DFT results

crystal	space group	case	method	remark	result	measured
Ti2Ge3C5	R3m	same cell size and shape as Ti2Si3C5	r2SCAN	-	mean nearest-neighbor separation 1.940 angstrom; average distance from the Ge site to its 4 nearest neighbors 1.936 angstrom	-
rhombohedral Sb2Te3	-	-	BEEF-vdW	-	lowest optical-branch frequency at the BZ center (negative for an imaginary mode) 43.25 cm^-1	-
RbLiTe	P-6m2	-	revPBE0	-	calculated band gap E_g 3.7 eV	-
BeHgZnS3	Imm2	+1.5% biaxial (100) strain at constant perpendicular cell length	HSE06	-	calculated lowest direct bandgap 2.222 eV	-
Ba2PtSe	R-3m	-	PBEsol	-	lowest optical-branch frequency at the BZ center (negative for an imaginary mode) 61.95 cm^-1; direction-averaged optical dielectric constant 7.941; isotropic average of the lattice thermal conductivity tensor at 300 K 2.427 W/(m K); lattice thermal conductivity perpendicular to the c axis at 300 K 2.469 W/(m K); c-axis lattice thermal conductivity at 300 K 2.343 W/(m K); directionally averaged lattice thermal conductivity at 300 K without isotope scattering 2.440 W/(m K)	-
CdSn2ZnTe4	C2/m	-	HSE06	-	formation enthalpy -0.3 eV/atom	-
CaPtSi2	P63/mmc	on the lattice of CaNiSi2	PBEsol	-	mean density of states in a window of roughly ±0.2 eV centred on E_F 0.396 states/eV per atom	-
LaTaAs	P4/nmm	-	HSEsol	without LO-TO splitting	highest Γ-point phonon frequency 224 cm^-1	-
MgPt2Ga	P4/mmm	-	RPA@r2SCAN	doubtful: it includes the strain energy of another functional's geometry	formation enthalpy -0.8 eV/atom	-
In2SSe2	C2/m	-	r2SCAN	without LO-TO splitting	highest Γ-point phonon frequency 268 cm^-1	-
CaCdSe2	P4/mmm	same cell size and shape as CaMgSe2	vdW-DF-cx	-	mean density of states in a window of roughly ±0.2 eV centred on E_F 0.143 states/eV per atom	-
ordered In0.75Ga0.25P	P-43m	-	TPSS	-	calculated lowest direct bandgap 0.909 eV	In0.75Ga0.25P (P63mc): band gap = 1.6 eV (nanostructure, 10 K, photoluminescence assigned to band-to-band emission)
Nb2Zn	P4/nmm	-	HSE06	-	formation enthalpy 0.1 eV/atom	-
Y2AlGaO4S2	I4mm	-	HSE06+BSE	-	589 nm refractive index with excitonic contributions included 2.217	-
Zr2FeIn	P4/mmm	-	PBEsol	-	mean density of states in a window of roughly ±0.2 eV centred on E_F 0.810 states/eV per atom; spin polarisation of the electronic states near the Fermi level 25.57 %; shear modulus (VRH average) 15.25 GPa; VRH Young's modulus 43.78 GPa; C11 167.8 GPa; C12 56.15 GPa	-
alpha-V2O5	Pmmn	+1% biaxial strain in the (001) plane	PBEsol	-	volume per atom 13 Å3/atom	unstrained V2O5 (Pmmn): volume = 12.80 Å³/atom (292 K, diffraction)
InGaAl2N4	P-42m	-	PET-OMat-S (machine-learned potential)	-	volume per atom 12 Å3/atom	-
CoCu7	Fm-3m	-	PET-OMat-S (machine-learned potential)	not the ground state	formation enthalpy 0.1 eV/atom	-
AlB5N6	P3m1	-	GFN1-xTB (tight binding)	-	calculated band gap E_g 0.8 eV	-
HgCd3STe3	P3m1	-	PBEsol	-	formation enthalpy -0.3 eV/atom	-
AlHfPd2	P4/mmm	-	PBEsol	-	C13 148.5 GPa; C33 253.9 GPa; C44 88.77 GPa; direction-averaged Drude plasma frequency 6.087 eV; Drude ħω_p (ab-plane component) 6.593 eV; Drude plasma energy ħω_p along the c axis 4.922 eV	-
Ba4P2ClBr	P2/m	-	r2SCAN	-	lowest optical-branch frequency at the BZ center (negative for an imaginary mode) 52.82 cm^-1; direction-averaged optical dielectric constant 5.006; polarization-averaged long-wavelength refractive index 2.237	-
Hf3TaC4	Pmmm	-	PBEsol	-	θ_D from the mean sound velocity 566.7 K	-
ZrTe2	R-3m	+2.4% uniaxial strain along [11-20]	HSE06+D3(BJ)	without LO-TO splitting	highest Γ-point phonon frequency 231 cm^-1	-